GeLaPd4 in #65
functional: DFT-r2SCAN
unscreened Drude plasma frequency ħω_p: 4.04 eV
minimum Drude plasma frequency over polarization directions: 3.22 eV
lowest plasmon energy: 11.06 eV
negative of the ratio of the real to the imaginary part of the permittivity at 633 nm: 0.42
fraction of incident sunlight absorbed by an opaque specimen: 38 %
T_vis of a 10 nm film: 30 %

Mn in P63/mmc
functional: DFT-r2SCAN
nearest-neighbour Mn–Mn distance: 2.37 angstrom

Co8LaY3 in #160
functional: DFT-r2SCAN
La local moment: -0.31 μB

Y2(CN2)NI in Cmmm
functional: DFT-r2SCAN
electron effective mass m*: 0.68 m_0

chromium tetraphosphide in #15
functional: DFT-r2SCAN
modulus of elasticity in shear: 78.1 GPa
Young's modulus: 184 GPa
Poisson coefficient: 0.18
density: 3.76 g/cm³
bulk modulus (K): 88.1 GPa
universal anisotropy index A^U: 2.6
observed: bulk modulus 132.3 GPa (powder, X-ray diffraction in a diamond anvil cell)

C10H8Cl4O6Pb in #15
functional: r2SCAN+rVV10
shortest H–O distance: 0.98 angstrom
shortest H–C distance: 1.09 angstrom
shortest C–O distance: 1.25 angstrom
nearest-neighbour C–C distance: 1.39 angstrom
shortest C–Cl distance: 1.72 angstrom
shortest Pb–O distance: 2.57 angstrom

Ca2FeN2 in C2/m
functional: DFT-r2SCAN
stiffness coefficient c11: 145 GPa
stiffness coefficient c12: 46.1 GPa
stiffness coefficient c13: 28.7 GPa
stiffness coefficient c22: 183 GPa
stiffness coefficient c23: 50.3 GPa
stiffness coefficient c33: 168 GPa

Al5Fe4Ni in #47
functional: DFT-r2SCAN
remark: metallic, and in good metals electrons carry most of the heat
B/G: 1.79
longitudinal speed of sound: 6.09 km s⁻¹
transverse wave speed c_T: 3.45 km s⁻¹
v_m: 3.83 km s⁻¹
θ_D: 493 K
minimal lattice thermal conductivity (k_min): 1.3 W m⁻¹ K⁻¹

NiRh2Zn in #8
functional: DFT-r2SCAN
shortest Rh–Zn distance: 2.57 angstrom
shortest Ni–Rh distance: 2.58 angstrom

Ba2CdNpS5 in Cmc21
functional: r2SCAN+rVV10 shifted to the HSE06 gap
n_a(589 nm): 2.51
n_b(589 nm): 2.47
refractive index for 589 nm light polarised parallel to the c-axis: 2.38

Au3Sb in Pmmn
functional: DFT-r2SCAN
interband ε_2 at 0.5 eV: 115
interband ε_2 at 0.75 eV: 80
interband ε_2 at 1 eV: 58
interband ε_2 at 1.25 eV: 42
interband ε_2 at 1.5 eV: 32
interband ε_2 at 2 eV: 19

Co2Hf4In4Sn in #10
functional: DFT-r2SCAN
mean atoms-in-molecules (AIM) charge on Hf: 1.30 e
mean atoms-in-molecules (AIM) charge on Co: -1.32 e
mean atoms-in-molecules (AIM) charge on In: -0.48 e
mean atoms-in-molecules (AIM) charge on Sn: -0.65 e

LaRhRuSi2 in #119
functional: DFT-r2SCAN
V_zz at the Si nucleus: 2.54 ×10²¹ V/m²
Si-site field-gradient asymmetry parameter: 0.55

Ag4BaLi8 in #139
functional: DFT-r2SCAN
electron occupation of the 5p subshell per barium atom: 6.0
DOS-weighted average of E − E_F over occupied Ba 5p states: -14.44 eV
electron occupation of the 4d subshell per silver atom: 9.9
DOS-weighted average of E − E_F over occupied Ag 4d states: -4.91 eV

BiZnInS4 in Imma
functional: DFT-r2SCAN
occupied In 5s band center relative to the valence band maximum: -6.43 eV
electron occupation of the 5p subshell per indium atom: 1.5
electron occupation of the 3p subshell per sulfur atom: 4.8
occupied S 3p band center relative to the valence band maximum: -2.60 eV

Li4Nb3V3Sb2O16 in Cm
functional: r2SCAN+U
V/N: 11.9 Å^3/atom

Cu2Si2Tm in #139
functional: DFT-r2SCAN
electron occupation of the 5d subshell per thulium atom: 2.4
DOS-weighted average of E − E_F over occupied Tm 5d states: -3.20 eV
electron occupation of the 3d subshell per copper atom: 9.7
DOS-weighted average of E − E_F over occupied Cu 3d states: -4.00 eV
electron occupation of the 3p subshell per silicon atom: 3.3
DOS-weighted average of E − E_F over occupied Si 3p states: -3.86 eV

Ag10SrZn2 in #69
functional: DFT-r2SCAN
stiffness coefficient c44: 41.1 GPa
stiffness coefficient c55: 16.1 GPa
stiffness coefficient c66: 17.1 GPa

Ti4RhCu in P4/mmm
functional: DFT-r2SCAN
interband ε_2 at 3 eV: 11
interband ε_2 at 5 eV: 10

KNbO6Te in #46
functional: r2SCAN + spin-orbit coupling
E_g (r2SCAN+SOC): 3.14 eV

B3MoTa in #63
functional: DFT-r2SCAN
interband ε_2 at 3 eV: 13
interband ε_2 at 5 eV: 12

CuGeHo in #186
functional: DFT-r2SCAN
V_zz at the Cu nucleus: 4.37 ×10²¹ V/m²
Cu-site field-gradient asymmetry parameter: 0.00
magnitude of the Cu quadrupole coupling constant: 23.3 MHz
highest pure quadrupole resonance frequency of copper: 11.6 MHz
V_zz at the Ge nucleus: 3.58 ×10²¹ V/m²
Ge-site field-gradient asymmetry parameter: 0.00

B4Co2Mo in #71
functional: DFT-r2SCAN
modulus of elasticity in shear: 198 GPa
Young's modulus: 494 GPa
Poisson coefficient: 0.24
density: 7.53 g/cm³
bulk modulus (K): 322 GPa
universal anisotropy index A^U: 0.03
observed: Young's modulus 420 GPa (nanoindentation)

Ag2Cl6NaSb in #146
functional: r2SCAN + spin-orbit coupling
E_g (r2SCAN+SOC): 3.09 eV